DFT (PBEsol) run on monoclinic zinc metastannate (ZnSnO3) [C2/m, no. 12], uniaxial strain ε = +1.2% along [010] finished: V/N = 12.3 Å³ per atom
MACE-MPA-0 (machine-learned potential) run on Fe5Co2Pd2Ni [Amm2], +2% uniaxial strain along [100] finished: V/N = 12.7 Å³ per atom
MEAM (force field) run on monoclinic CoFe5Mn [Cm, no. 8], ε_biax = +1% in the (100) plane finished: V/N = 11.9 Å³ per atom
PBE+D3(BJ) run on monoclinic SnHfS2Se2 [Pm, no. 6] finished: V/N = 23.9 Å³ per atom
DFT-LDA run on orthorhombic ordered In0.5Ga0.25Al0.25As0.5P0.5 [Pmm2, no. 25] finished: V/N = 23.4 Å³ per atom
TPSS run on Mg5ZnO6 [Cmmm] finished: V/N = 9.5 Å³ per atom
MACE-MPA-0 (machine-learned potential) run on NbSiO4 [P2] (remark: doubtful: it relaxed to a cell whose proportions differ from the given one's by over 8%) finished: V/N = 18.3 Å³ per atom
SevenNet-0 (machine-learned potential) run on orthorhombic Mo3VGe4Si4 [Imm2, no. 44], ε_biax = +2.4% in the (001) plane finished: V/N = 14.7 Å³ per atom
DFT (PBEsol) run on orthorhombic TaAlS4 [Cmmm, no. 65] finished: V/N = 19.4 Å³ per atom
DFT (PBEsol) run on rhombohedral Mo6NdSe8 [R-3, no. 148] finished: V/N = 20.1 Å³ per atom
r2SCAN meta-GGA run on monoclinic ordered AuIn0.5Ga0.5O2 [C2/m, no. 12], uniaxial strain ε = -2% along [001] finished: V/N = 13.2 Å³ per atom
DFT (PBE) run on rock-salt scandium nitride, uniaxial strain ε = +2.4% along [110] finished: V/N = 11.7 Å³ per atom [experimental value: unstrained ScN (Fm-3m): volume 11.46 Å³/atom (diffraction)]
SevenNet-0 (machine-learned potential) run on tetragonal SnHfPb2O6 [I4mm, no. 107], under an applied pressure of 4 GPa finished: V/N = 13.9 Å³ per atom
DFT (PBEsol) run on cubic In3Lu [Pm-3m, no. 221] finished: V/N = 23.2 Å³ per atom [experimental value: volume 23.59 Å³/atom (diffraction)]
DFT (PBEsol) run on monoclinic NiPtSi2 [P21, no. 4] finished: V/N = 13.4 Å³ per atom
MACE-MPA-0 (machine-learned potential) run on Sr2CaTi2O7 [I4mm], -0.75% uniaxial strain along [001] finished: V/N = 12.9 Å³ per atom
revPBE+D3(BJ) run on AgAlSSe [R3m], +3% biaxial strain in the (0001) plane finished: V/N = 23.2 Å³ per atom
DFT (PBE) run on monoclinic ZrHf2C3 [C2/m, no. 12] finished: V/N = 12.8 Å³ per atom
r²SCAN+D3(BJ) run on stishovite (silica) finished: V/N = 7.7 Å³ per atom [experimental value: volume 7.77 Å³/atom (diffraction)]
PET-OMat-S (machine-learned potential) run on tetragonal ZnLiCsF4 [P4/mmm, no. 123] finished: V/N = 17.3 Å³ per atom
DFT (PBEsol) run on rhombohedral MgSi2 [R-3m, no. 166] finished: V/N = 19.0 Å³ per atom
rev-vdW-DF2 run on tetragonal SnZnO2 [P4mm, no. 99], under an applied pressure of 6 GPa finished: V/N = 14.5 Å³ per atom
SevenNet-0 (machine-learned potential) run on tetragonal RuHfSr2O6 [P4/mcc, no. 124] finished: V/N = 13.3 Å³ per atom
SevenNet-l3i5 (machine-learned potential) run on PtCuAl4 [P4/mmm] finished: V/N = 17.4 Å³ per atom
rigid-ion Morse (force field) run on monoclinic TiSrGeO5 [P21/c, no. 14] (remark: doubtful) finished: V/N = 13.1 Å³ per atom [experimental value: volume 12.75 Å³/atom (diffraction)]
DFT (PBEsol) run on tetragonal Ga2AlYN4 [I-4, no. 82], uniaxial strain ε = -0.8% along [001] finished: V/N = 12.5 Å³ per atom
PET-OMAD-S (machine-learned potential) run on tetragonal VTaSe5 [I4mm, no. 107], under an applied pressure of 4.5 GPa finished: V/N = 30.6 Å³ per atom
DFT-LDA run on orthorhombic In2GaSb2Bi [Imm2, no. 44] finished: V/N = 33.1 Å³ per atom
DFT (PBE) run on rhombohedral SnMn2NiO6 [R3, no. 146], ε_biax = -1.5% in the (0001) plane finished: V/N = 10.7 Å³ per atom
DFT (PBEsol) run on monoclinic ordered Zr0.25Ti0.75Si0.5Ge0.5 [Pm, no. 6], ε_biax = -1% in the (001) plane finished: V/N = 15.7 Å³ per atom
DFT (PBEsol) run on monoclinic Sn4Cu3Au [C2/m, no. 12] finished: V/N = 19.3 Å³ per atom
DFT (PBE) run on W2CoNi [Fm-3m], at 6 GPa finished: V/N = 13.1 Å³ per atom